Calculated properties

GFN1-xTB (tight binding) gives BN (P-6m2) a polycrystalline shear modulus in the Voigt-Reuss-Hill approximation of 78.57 GPa, an E$_{Hill}$ of 195.0 GPa, an elastic tensor component C$_{11}$ of 836.7 GPa, an elastic tensor component C$_{12}$ of 238.6 GPa, an elastic tensor component C$_{13}$ of 0.99 GPa and an elastic tensor component C$_{33}$ of 10.42 GPa. In the lab, BN (zincblende, F-43m) shows a shear modulus of 399 GPa (single crystal, Brillouin scattering). In the lab, BN (α, P63/mmc) shows a Young's modulus of 84.83 GPa (ceramic, 298 K, hot-pressed, parallel to pressing direction). WC gives In2GaSb3 (P3m1) (+4.5% biaxial strain in the (10-10) plane, other dimensions held) a density of states within about 0.2 eV of the Fermi energy of 0.050 states/eV per atom.